At the DFT-r2SCAN level, MnFe6Co4Al in Pmm2 shows a modulus of elasticity in shear of 103 GPa and a Young's modulus of 258 GPa.
According to DFT-r2SCAN, NiSiO3 in R-3, rhombohedral has a modulus of elasticity in shear of 130 GPa and a Young's modulus of 331 GPa.
At the DFT-r2SCAN level, FeCo3Ge4 in R3, rhombohedral shows a modulus of elasticity in shear of 89 GPa and a Young's modulus of 227 GPa.
According to DFT-PBEsol, ScPd2 in P6_222, hexagonal has a modulus of elasticity in shear of 21 GPa and a Young's modulus of 60 GPa.
According to r2SCAN+rVV10, Ba2PtH4 in I4/mmm has a modulus of elasticity in shear of 15 GPa and a Young's modulus of 40 GPa.
According to DFT-r2SCAN, La3ThTi2V2O12 in P1, triclinic has a modulus of elasticity in shear of 73 GPa and a Young's modulus of 192 GPa.
At the r2SCAN+rVV10 level, Hg2HfSe2 in P-3m1, trigonal shows a modulus of elasticity in shear of 17 GPa and a Young's modulus of 41 GPa.
At the DFT-r2SCAN level, Mn4Ni9Hg6 in P4/m, tetragonal shows a modulus of elasticity in shear of 41 GPa and a Young's modulus of 112 GPa.
According to r2SCAN+rVV10, Cs4Sn2Te7 in C2, monoclinic has a modulus of elasticity in shear of 4 GPa and a Young's modulus of 10 GPa.
At the DFT-r2SCAN level, Lu2ZnSe4 in P63mc shows a modulus of elasticity in shear of 29 GPa and a Young's modulus of 75 GPa.
According to DFT-r2SCAN, Cs10Si4Te3 in R3m, rhombohedral has a modulus of elasticity in shear of 4 GPa and a Young's modulus of 11 GPa.
According to DFT-r2SCAN, Cu5Sn4 in P2_1/c, monoclinic has a modulus of elasticity in shear of 45 GPa and a Young's modulus of 116 GPa.
At the DFT-r2SCAN level, Na2LaNdTe4 in Cm shows a modulus of elasticity in shear of 19 GPa and a Young's modulus of 48 GPa.
At the r2SCAN+rVV10 level, InSn2S6 in P-3m1, trigonal shows a modulus of elasticity in shear of 14 GPa and a Young's modulus of 37 GPa.
At the DFT-PBEsol level, CsThIr4Ge4 in P4/nmm, tetragonal shows a modulus of elasticity in shear of 39 GPa and a Young's modulus of 96 GPa.
At the DFT-r2SCAN level, Zr3Al2Si in Cmcm, orthorhombic shows a modulus of elasticity in shear of 69 GPa and a Young's modulus of 174 GPa.
As measured, HfTaC2 (alloy, Fm-3m) has a Young's modulus of 523.8 GPa. At the DFT-r2SCAN level, HfTaC2 in R-3m, rhombohedral shows a modulus of elasticity in shear of 220 GPa and a Young's modulus of 529 GPa.
At the DFT-r2SCAN level, CrB-type SrGe in Cmcm shows a modulus of elasticity in shear of 31 GPa and a Young's modulus of 74 GPa.
At the DFT-r2SCAN level, ScTaRu2 in Fm-3m, cubic shows a modulus of elasticity in shear of 111 GPa and a Young's modulus of 286 GPa.
According to DFT-r2SCAN, KSc(CO3)2 in R-3c, rhombohedral has a modulus of elasticity in shear of 24 GPa and a Young's modulus of 63 GPa.
According to DFT-r2SCAN, PdAlSi in F-43m has a modulus of elasticity in shear of 34 GPa and a Young's modulus of 93 GPa.
At the r2SCAN+rVV10 level, Sr4AcAsSe4 in P2_1/m, monoclinic shows a modulus of elasticity in shear of 32 GPa and a Young's modulus of 80 GPa.
According to r2SCAN+U, Ca2Ti5O9 in P1, triclinic has a modulus of elasticity in shear of 84 GPa and a Young's modulus of 216 GPa.
According to DFT-r2SCAN, spinel Na2WO4 has a modulus of elasticity in shear of 34 GPa and a Young's modulus of 86 GPa.
At the DFT-r2SCAN level, YMg3(AsO4)(SO4)3 in P-4m2, tetragonal shows a modulus of elasticity in shear of 52 GPa and a Young's modulus of 135 GPa.
According to r2SCAN+rVV10, Sr2AgAsTe in P6_3/mmc, hexagonal has a modulus of elasticity in shear of 30 GPa and a Young's modulus of 75 GPa.
According to DFT-r2SCAN, Ba3Nb2VO9 in P-3m1, trigonal has a modulus of elasticity in shear of 99 GPa and a Young's modulus of 243 GPa.
At the r2SCAN+U level, MoTeO6 in P321 shows a modulus of elasticity in shear of 83 GPa and a Young's modulus of 192 GPa.
According to DFT-r2SCAN, CuP15 in P21/c has a modulus of elasticity in shear of 16 GPa and a Young's modulus of 39 GPa.
According to r2SCAN+rVV10, Mn2ZrTe4 in P2_1/m, monoclinic has a modulus of elasticity in shear of 25 GPa and a Young's modulus of 64 GPa.
At the r2SCAN+rVV10 level, Ru4Zn2SnGe in P4/mmm shows a modulus of elasticity in shear of 100 GPa and a Young's modulus of 261 GPa.
According to r2SCAN+U, Mg8Mo16O31N in P1 has a modulus of elasticity in shear of 45 GPa and a Young's modulus of 124 GPa.